Simulation summary

| Formula | Symmetry | System | Method | Cell volume per atom [Å^3/atom] | experiment |
|---|---|---|---|---|---|
| Cu₂Al₇ | P3̄1m, trigonal | - | PBEsol | 15 | - |
| Ti₂PtAl₅ | Cmmm, orthorhombic | - | PBEsol | 15 | - |
| LuNbO4 | F-43m | - | PBEsol+D3(BJ)-ATM | 30 | - |
| Au₃Ga₂B | Pmm2, orthorhombic | - | HISS+SOC | 16 | - |
| YAgAu₂ | P4/mmm, tetragonal | - | optB86b-vdW | 20 | - |
| Ta₂Nb₂CN | P3m1, trigonal | +2% biaxial strain parallel to (112̄0) | AM05 | 14 | - |
| Y₅InN₆ | P2/m, monoclinic | +0.8% biaxial strain parallel to (010) | HSE06 | 14 | - |
| Cs₂SiClBr₅ | I4mm, tetragonal | - | PBEsol | 33 | - |
| Hf₂ZrTa₃Ti₆ | Cmmm, orthorhombic | - | PET-OMat-S (machine-learned potential) | 19 | - |
| TiZn₃ | P4/mmm, tetragonal | - | vdW-DF3-opt2 | 14 | TiZn3 (Pm-3m): volume = 15.20 Å³/atom (diffraction) |
| Ag₃Te₂ | P4mm, tetragonal | - | PBEsol | 24 | - |
| Mg2Zn3Al | R-3m | - | HSE06 | 17 | - |
| Cs₂Na₃LiF₆ | C2, monoclinic | - | SevenNet-l3i5 (machine-learned potential) | 17 | - |
| Li₂O (lithia) | Pnma, orthorhombic | -1% [010] uniaxial strain | r2SCAN | 8 | unstrained Li2O (Fm-3m): volume = 8.19 Å³/atom (diffraction) |
| Sc₃SnO | Pm3̄m, cubic | - | PBEsol | 17 | - |
| Rb₂RuO₂Cl₄ | I4/mmm, tetragonal | - | PBEsol | 25 | - |
| Hf2Zr4Ni3Ru3 | I4/mmm | - | r2SCAN | 17 | - |
| NaRhS₂ | P3̄m1, trigonal | - | r2SCAN | 18 | - |
| ordered InP₀.₂As₀.₈ | I4̄m2, tetragonal | - | r2SCAN+D3(BJ) | 28 | - |
| Ge2Sn4Se5Te | P3m1 | -1% biaxial strain in the (11-20) plane | TPSS | 26 | - |
| PtSe | P4₂/mmc, tetragonal | - | r2SCAN | 22 | - |
| In₂CO | R3̄m, rhombohedral | - | AM05 | 15 | - |
| ZrTiPd | P4/mmm, tetragonal | - | r2SCAN-L | 18 | - |
| MgTl₂SiTe₄ | I4̄2m, tetragonal | - | PET-OMat-S (machine-learned potential) | 33 | - |